When ZnNi3TiSiO8 [R3m] is calculated with CHGNet 0.3.0 (machine-learned potential), the G_Hill is 46.12 GPa, the Young's modulus (Voigt–Reuss–Hill average) is 124.3 GPa, the highest Gamma-point phonon wavenumber of the calculated cell is 703.2 1/cm, the Ni4TiSiO8–Zn4TiSiO8 mixing energy (F-43m endmembers as reference) is -5.850 meV per atom, the isotropic Poisson ratio (VRH) is 0.347 and the longitudinal sound velocity vl (polycrystalline) is 6.199 km s⁻¹.

We ran DFT (PBEsol) on Cu2CdSnO4 [C2/m] and found that its G_Hill is 32.48 GPa, its Young's modulus (Voigt–Reuss–Hill average) is 89.38 GPa and its isotropic Poisson ratio (VRH) is 0.376.

We ran SevenNet-0+D3(BJ) (machine-learned potential) on ScInAl2O6 [R3, no. 146] and found that its G_Hill is 90.97 GPa, its Young's modulus (Voigt–Reuss–Hill average) is 233.5 GPa, its highest Gamma-point phonon wavenumber of the calculated cell is 687.0 1/cm, its ScAlO3–InAlO3 mixing energy (R3c endmembers as reference) is 6.989 meV per atom, its isotropic Poisson ratio (VRH) is 0.283 and its longitudinal sound velocity vl (polycrystalline) is 7.681 km s⁻¹.

When SnSi2N4 [P21/m, no. 11] is calculated with PET-OMAD-S (machine-learned potential), the G_Hill is 62.34 GPa, the Young's modulus (Voigt–Reuss–Hill average) is 168.4 GPa, the isotropic Poisson ratio (VRH) is 0.350, the calculated Vickers hardness (empirical relation) is 9.413 GPa, the longitudinal sound velocity vl (polycrystalline) is 7.813 km s⁻¹ and the transverse elastic wave velocity in the polycrystal is 3.749 km s⁻¹.

We ran MACE-MPA-0 (machine-learned potential) on CuInSnGeO6 [R3, no. 146] and found that its G_Hill is 46.60 GPa, its Young's modulus (Voigt–Reuss–Hill average) is 124.3 GPa, its stiffness matrix element C11 is 265.2 GPa, its stiffness matrix element C12 is 132.2 GPa, its stiffness matrix element C13 is 74.05 GPa and its stiffness matrix element C33 is 132.3 GPa.

When Al3As2Sb [P3m1] is calculated with DFT (PBE), the G_Hill is 34.17 GPa, the Young's modulus (Voigt–Reuss–Hill average) is 86.02 GPa, the stiffness matrix element C11 is 108.7 GPa and the stiffness matrix element C12 is 38.79 GPa.

When BN (F-43m) is measured, the shear modulus is 405 GPa (cubic, polycrystal, 298 K, binderless sintered, grain size 2-12 um), the Young's modulus is 900 GPa (cubic), the C11 is 820 GPa (cubic (c-BN)), the C12 is 190 GPa (cubic (c-BN)) and the C44 is 480 GPa. When BN [F-43m] is calculated with PET-OMAD-S (machine-learned potential), the G_Hill is 337.4 GPa, the Young's modulus (Voigt–Reuss–Hill average) is 773.1 GPa, the stiffness matrix element C11 is 708.0 GPa, the stiffness matrix element C12 is 191.6 GPa and the stiffness matrix element C44 is 403.5 GPa.

We ran DFT (PBE) on MgBe3O4 [Cm] and found that its G_Hill is 83.54 GPa, its Young's modulus (Voigt–Reuss–Hill average) is 215.4 GPa, its highest Gamma-point phonon wavenumber of the calculated cell is 855.8 1/cm, its BeO–MgO mixing energy (P63mc endmembers as reference) is 134.8 meV per atom, its isotropic Poisson ratio (VRH) is 0.289 and its longitudinal sound velocity vl (polycrystalline) is 9.872 km s⁻¹.

We ran DFT (PBEsol) on RbAuIBr2 [P-1] and found that its G_Hill is 5.03 GPa, its Young's modulus (Voigt–Reuss–Hill average) is 13.49 GPa, its highest Gamma-point phonon wavenumber of the calculated cell is 235.1 1/cm, its RbAuI3–RbAuBr3 mixing energy (C2/m endmembers as reference) is -1.315 meV per atom, its isotropic Poisson ratio (VRH) is 0.342 and its longitudinal sound velocity vl (polycrystalline) is 1.960 km s⁻¹.

When ordered Rb1.5K0.5HgO2 [Amm2, no. 38] is calculated with MACE-MPA-0 (machine-learned potential), the G_Hill is 13.35 GPa, the Young's modulus (Voigt–Reuss–Hill average) is 34.68 GPa, the highest Gamma-point phonon wavenumber of the calculated cell is 615.8 1/cm, the K2HgO2–Rb2HgO2 mixing energy (I4/mmm endmembers as reference) is 4.917 meV per atom, the isotropic Poisson ratio (VRH) is 0.299 and the longitudinal sound velocity vl (polycrystalline) is 3.035 km s⁻¹.

Experimentally, HgS (F-43m) has a C11 of 81.3 GPa (cubic), a C12 of 62.2 GPa (cubic) and a C44 of 26.4 GPa (β, 300 K). We ran Stillinger-Weber (force field) on β-mercuric sulfide [F-43m, no. 216] and found that its G_Hill is 24.21 GPa, its Young's modulus (Voigt–Reuss–Hill average) is 64.98 GPa, its stiffness matrix element C11 is 92.76 GPa, its stiffness matrix element C12 is 56.49 GPa, its stiffness matrix element C44 is 29.37 GPa and its isotropic Poisson ratio (VRH) is 0.342.

When Co2Cr3FeO8 [R-3m, no. 166] is calculated with SevenNet-0 (machine-learned potential) (remark: not the ground state), the G_Hill is 44.50 GPa, the Young's modulus (Voigt–Reuss–Hill average) is 122.2 GPa, the highest Gamma-point phonon wavenumber of the calculated cell is 661.0 1/cm, the CoFe2O4–CoCr2O4 mixing energy (Fd-3m endmembers as reference) is 4.421 meV per atom, the isotropic Poisson ratio (VRH) is 0.373 and the longitudinal sound velocity vl (polycrystalline) is 6.665 km s⁻¹.

We ran PET-OMat-S (machine-learned potential) on ordered ZnSn0.5Si0.5N2 [Pc, no. 7] and found that its G_Hill is 84.74 GPa, its Young's modulus (Voigt–Reuss–Hill average) is 215.1 GPa and its highest Gamma-point phonon wavenumber of the calculated cell is 798.8 1/cm.

When GaBNP [Pmn21] is calculated with DFT (r2SCAN), the G_Hill is 132.1 GPa, the Young's modulus (Voigt–Reuss–Hill average) is 316.6 GPa, the isotropic Poisson ratio (VRH) is 0.198, the calculated Vickers hardness (empirical relation) is 19.95 GPa, the longitudinal sound velocity vl (polycrystalline) is 8.883 km s⁻¹ and the transverse elastic wave velocity in the polycrystal is 5.449 km s⁻¹.

When Al4As3P [P-43m] is calculated with GFN1-xTB (tight binding), the G_Hill is 30.47 GPa, the Young's modulus (Voigt–Reuss–Hill average) is 79.72 GPa, the highest Gamma-point phonon wavenumber of the calculated cell is 386.7 1/cm, the AlAs–AlP mixing energy (F-43m endmembers as reference) is -20.06 meV per atom, the isotropic Poisson ratio (VRH) is 0.308 and the calculated Vickers hardness (empirical relation) is 4.601 GPa.

When ordered Sc0.8In0.2N [Immm, no. 71] is calculated with SevenNet-l3i5 (machine-learned potential), the G_Hill is 116.0 GPa, the Young's modulus (Voigt–Reuss–Hill average) is 289.5 GPa, the isotropic Poisson ratio (VRH) is 0.248, the longitudinal sound velocity vl (polycrystalline) is 8.227 km s⁻¹, the transverse elastic wave velocity in the polycrystal is 4.760 km s⁻¹ and the Debye characteristic temperature from elastic data is 690.3 K.